Calculated properties

intermetallic ScFe2Co3 (space group #123) | r2SCAN | largest atomic moment 3.06 μB | magnetisation 1.53 T | size of the spin polarisation at Fermi level 74 % | lead of parallel spins over the best other order 22 meV per magnetic atom
double perovskite Y2NiMnO6 | r2SCAN | largest atomic moment 2.60 μB | magnetisation 0.54 T; vs experiment: ordered moment = 3.12 μB (for Mn, 10 K, neutron powder diffraction), saturation moment per atom = 0.497 μB (polycrystal, 5 K, magnetization up to 5 T)